First-principles data

Calculations on hexagonal ordered Cd0.5Zn0.5Se [P6_3mc] with PET-OMat-S (machine-learned potential) (remark: without LO-TO splitting) yield an ω_max(Γ) of 221 1/cm. Calculations on monoclinic La2TaAsO8 [Cm] with PBEsol yield a V/N of 12.7 A^3/atom. Calculations on δ-tungsten mononitride [P-6m2] (+2% biaxial strain in the (0001) plane) with CHGNet 0.3.0 (machine-learned potential) yield a V/N of 10.5 A^3/atom. As measured, unstrained WN (P-6m2) has a volume of 10.23 Å³/atom (diffraction). Calculations on C1b MnPtSb with PBEsol yield a density of states within about 0.2 eV of the Fermi energy of 0.308 states/eV per atom, an average Fermi velocity of 6.964 10⁵ m/s, a near-EF spin polarization of 67.67 % and a maximum site-projected spin moment of 3.768 μ_B. In the lab, it shows an ordered moment of 4.02 μB (for Mn, the spin part alone, by x-ray magnetic circular dichroism). Calculations on monoclinic caesium tetrachloromercurate [P2_1] (-1.6% biaxial strain in the (010) plane) with PBEsol yield a distance from Cs to its farthest first-shell neighbor of 4.381 Å and a lattice strain Δd/d0 of the (010) planes of 1.389 %. Calculations on orthorhombic ordered In0.5Ga0.5P0.5As0.5 [Pmm2] with PBEsol yield a V/N of 24.0 A^3/atom. With PBEsol, we obtain for monoclinic Ge5Si7 [Cm] (+1% biaxial strain in the (001) plane, other dimensions held) a mh* (harmonic average over directions) of 0.161 m₀. Calculations on rhombohedral V3BiSb [R-3m] with PBE yield a V/N of 18.9 A^3/atom. Calculations on orthorhombic BaCa2Ti3O9 [Cmmm] (+1.5% biaxial strain in the (100) plane, other dimensions held) with PBEsol yield a ΔE vs. the undeformed cell of 6.469 meV/atom and a direction-averaged in-plane stress σip (positive for tension) of 6.126 GPa. With r2SCAN, we obtain for Ta3NbC4 [C2/m] a lattice parameter a of 10.49 Å, a unit cell dimension b of 3.161 Å, a lattice parameter c of 5.478 Å, a volumetric mass density of 12.70 g/cc, an average distance from each atom to its closest neighbor of 2.231 Å and a conventional-cell β of 100.1 °. Calculations on TiNbCu4 [F-43m] (+2% biaxial strain in the (001) plane) with SevenNet-0 (machine-learned potential) yield a ΔE vs. the undeformed cell of 4.555 meV/atom and a direction-averaged in-plane stress σip (positive for tension) of 2.615 GPa. Calculations on Sn3Bi2 [Pn-3m] with PET-MAD-S 1.6 (machine-learned potential) yield a V/N of 38.4 A^3/atom.